Crystal	Space group	System	Method	Remark	Result	measured
ordered AlP0.5As0.5	P3m1, #156	(0001) in-plane biaxial strain of +1.2%	GFN1-xTB (tight binding)	-	strain energy per atom 2.822 meV atom⁻¹; average of the two in-plane principal stresses (tension taken as positive) 1.732 GPa	-
antifluorite lithium telluride	-	P = 1.5 GPa	PET-OMat-S (machine-learned potential)	-	average volume per atom 21.8 Å3/atom	Li2Te (Fm-3m) at ambient pressure: volume = 22.93 Å³/atom (diffraction)
ordered Hf0.5Zr0.5N	P-6m2, #187	-	GGA-PBEsol	-	elastic constant C13 133.6 GPa; elastic constant C33 557.5 GPa; elastic constant C44 127.0 GPa; free-carrier plasma energy averaged over all directions 5.019 eV; intraband plasma frequency ω_p (E ∥ ab) 3.529 eV; ω_p ∥ c 7.119 eV	-
Au1 Cd1 Sn1	P63/mmc, #194	-	r²SCAN	-	formation energy from the elements 0.02 eV atom⁻¹	-
C2 Ta1 Zr1	P-6m2, #187	-	GGA-PBEsol	-	theoretical density 10.09 g/cm^3; mean distance to the closest neighbouring atom 2.284 Å; lattice constant a 3.121 Å; c lattice constant 5.781 Å; mean distance d_avg of the 6 nearest atoms from the Zr site 2.365 Å	-
NbTiMo2	Fm-3m	-	r²SCAN	-	K_0 201 GPa	-
cubic boron nitride	-	P = 20 GPa	GGA-PBEsol	-	Poisson's ratio (Voigt–Reuss–Hill average) 0.148; v_L (polycrystal) 16.65 km/s; transverse elastic wave velocity in the polycrystal 10.70 km/s; elastic-constant Debye temperature T_D 1971 K	BN (cubic, F-43m) at ambient pressure: Poisson's ratio = 0.15; BN (cubic, zinc blende, F-43m) at ambient pressure: Debye temperature = 1730 K; BN (zinc blende, F-43m) at ambient pressure: longitudinal speed of sound = 16420 m/s, or 16.42 km/s (average calculated from measured elastic moduli), transverse speed of sound = 10780 m/s, or 10.78 km/s (average calculated from measured elastic moduli)
Al1 B1 N1 P1	P3m1, #156	uniaxially strained by +1% along [11-20]	GGA-PBEsol	doubtful	m_e* 0.42 m0	-
ordered Sn0.25Si0.75	P3m1, #156	keeping the GeSi3 lattice	GGA-PBEsol	-	mean distance to the closest neighbouring atom 2.345 Å; mean distance d_avg of the 4 nearest atoms from the Sn site 2.449 Å	-
In	I4/mmm	at 1.5 GPa	GGA-PBEsol	-	electrical resistivity at 300 K 6.4 micro-ohm cm	In (body-centred tetragonal, I4/mmm) at ambient pressure: resistivity = 8.37 μΩ cm (293 K)
zinc-blende ZnTe	-	(001) in-plane biaxial strain of -0.8%	SevenNet-l3i5 (machine-learned potential)	-	strain energy per atom 0.598 meV atom⁻¹; average of the two in-plane principal stresses (tension taken as positive) -0.404 GPa	-
NaCl-type strontium telluride	-	-	GGA-PBEsol	-	elastic constant C44 14.88 GPa; Poisson's ratio (Voigt–Reuss–Hill average) 0.246; v_L (polycrystal) 3.629 km/s; transverse elastic wave velocity in the polycrystal 2.105 km/s; elastic-constant Debye temperature T_D 210.8 K	-
hcp titanium	-	P = 15 GPa	LDA	-	minimum optical phonon frequency ω_min at the Γ point (imaginary modes negative) 87.73 cm-1	-
Li5Mg3	Cmmm	-	PET-OMAD-S (machine-learned potential)	-	elastic-constant Debye temperature T_D 394.4 K	-
c-boron arsenide	-	P = 12 GPa	GGA-PBEsol	-	direction-averaged lattice contribution to the thermal conductivity at 300 K 1217 W/(m·K); average lattice thermal conductivity of the isotopically pure crystal at 300 K 1374 W/(m·K)	BAs (zincblende, F-43m) at ambient pressure: thermal conductivity = 1260 W/(m K) (single crystal, 298 K, isotopically pure 10B, highest of many spots, time-domain thermoreflectance)
IrAgCu2	P4/mmm	-	GGA-PBEsol	-	minimum optical phonon frequency ω_min at the Γ point (imaginary modes negative) 25.03 cm-1	-
In2 Ni1	I4/mcm, #140	-	LDA	-	minimum optical phonon frequency ω_min at the Γ point (imaginary modes negative) 90.95 cm-1	-
L10 TiGa	-	-	MACE-MPA-0 (machine-learned potential)	-	elastic constant C44 110.9 GPa; Poisson's ratio (Voigt–Reuss–Hill average) 0.256; v_L (polycrystal) 5.913 km/s; transverse elastic wave velocity in the polycrystal 3.387 km/s; elastic-constant Debye temperature T_D 447.3 K	-
Cu1 In2 Ni3	P-6m2, #187	keeping the Ni3AgIn2 lattice	GGA-PBEsol	-	phonon-limited basal-plane resistivity at 300 K 20.54 micro-ohm cm; phonon-limited electrical resistivity ρ_c at 300 K 9.617 micro-ohm cm; electron-phonon coupling strength λ 0.221; mean free path l_e of conduction electrons at 300 K 10.19 nm	-
Au1 In2	Fm-3m, #225	(001) in-plane biaxial strain of -2%	GGA-PBEsol	doubtful	strain energy per atom 3.899 meV atom⁻¹	-
rock-salt zirconium nitride	-	-	GGA-PBEsol	-	K_0 270 GPa	bulk modulus = 248 GPa
B2 cobalt aluminide	Pm-3m, #221	-	GGA-PBE	doubtful	mean magnitude of the group velocity on the Fermi surface 2.795 10⁵ m/s	-
zinc-blende aluminum phosphide	F-43m, #216	-	PBE0	-	calculated band gap 3.06 eV	band gap = 2.45 eV (zincblende, 298 K, indirect)
white tin (tin)	-	ε_biax = +2.4% in the (001) plane, all other strains zero	GFN1-xTB (tight binding)	without LO-TO splitting	highest phonon wavenumber at q = 0 (without LO–TO splitting) 187 cm-1	unstrained Sn (beta-Sn, body-centred tetragonal, I41/amd): highest zone-centre phonon = 125.1 cm⁻¹ (300 K, Raman scattering)
Co2 Nb1 Ru1	P4/mmm, #123	-	r²SCAN	-	average volume per atom 12.7 Å3/atom	-
Al2 Li1 Pt1	Fm-3m, #225	-	GGA-PBEsol	-	D(E) averaged from about 0.2 eV below to about 0.2 eV above E_F 0.240 states/eV per atom; mean magnitude of the group velocity on the Fermi surface 10.01 10⁵ m/s; shear modulus (VRH average) 68.64 GPa; modulus of elasticity (Hill average) 176.0 GPa; elastic constant C11 178.0 GPa; elastic constant C12 112.6 GPa	-
Hf1 Mo1 N2	P-6m2, #187	-	r²SCAN	-	elastic-constant Debye temperature T_D 517.2 K	-
B6 Nb1 Zr2	R-3m, #166	-	PET-OMAD-S (machine-learned potential)	-	shear modulus (VRH average) 199.5 GPa; modulus of elasticity (Hill average) 461.2 GPa; highest phonon frequency at q = 0 for the cell used in the calculation 754.7 cm-1; energy relative to the composition-weighted average of ZrB2 and NbB2 in their P6/mmm forms -12.24 meV atom⁻¹; Poisson's ratio (Voigt–Reuss–Hill average) 0.156; v_L (polycrystal) 8.697 km/s	-
Ag	Fm-3m	-3% biaxial strain in the (001) plane	r²SCAN	-	average volume per atom 17.0 Å3/atom	unstrained Ag (Fm-3m): volume = 17.05 Å³/atom (293 K, diffraction)
gamma-TiAl	P4/mmm	at 6 GPa	PET-OMAD-S (machine-learned potential)	without LO-TO splitting	highest phonon wavenumber at q = 0 (without LO–TO splitting) 338 cm-1	-
AlSb	F-43m	-3% uniaxial strain along [110]	HSE	-	calculated band gap 1.53 eV	unstrained AlSb (zincblende, F-43m): band gap = 1.58 eV (300 K)
zinc-blende cadmium sulphide	F-43m, #216	(001) in-plane biaxial strain of -1.2%	GGA-PBEsol	-	m_h* (harmonic average over directions) 0.272 m0; strain energy per atom 1.276 meV atom⁻¹; average of the two in-plane principal stresses (tension taken as positive) -0.595 GPa	unstrained CdS (wurtzite, zincblende): hole mass = 0.8 m_e (300 K)